TiGeSi2N4O2 (P1), +1.2% uniaxial strain along [010]
functional: MACE-MPA-0 (machine-learned potential)
ΔE vs. the undeformed cell: 0.892 meV atom⁻¹
uniaxial normal stress (compression negative): 1.779 GPa

Sn5C4Ge (Imm2)
functional: PBEsol+D3(BJ)
remark: doubtful: the k-mesh, or the interpolation on it, may be too coarse
density of states N(E) averaged over approximately EF ± 0.2 eV: 0.068 states/eV per atom

CsPbI3 (Pm-3m)
functional: r2SCAN+D3(BJ)
mean atomic volume: 49.7 Å3/atom
experiment: CsPbI3 (Pnma): volume = 44.51 Å³/atom (295 K, diffraction)

ordered HgS₀.₇₅Te₀.₂₅ (I-42m), I-42m order
functional: SevenNet-l3i5 (machine-learned potential)
energy relative to the ordered P-4m2 structure: 2.408 meV atom⁻¹

ordered WS₀.₇₅Te₁.₂₅ (Pm)
functional: r2SCAN+D3(BJ)
formation energy: -0.33 eV per atom

CdSc₂SnO₆ (P-6m2)
functional: r2SCAN
formation energy: -2.44 eV per atom

SrLaFeTiO₆ (F-43m), -0.75% uniaxial strain along [111]
functional: PBEsol
unit cell dimension a: 7.631 Å
ρ_calc: 6.372 g/cc
mean nearest-neighbor separation: 2.049 Å
min. Sr–1NN distance: 2.687 Å
longest Sr bond length in the first coordination shell: 2.707 Å
avg. transverse strain εT: 0.215 %

RuCoSi₄ (P4/mmm)
functional: PBE
mean atomic volume: 13.9 Å3/atom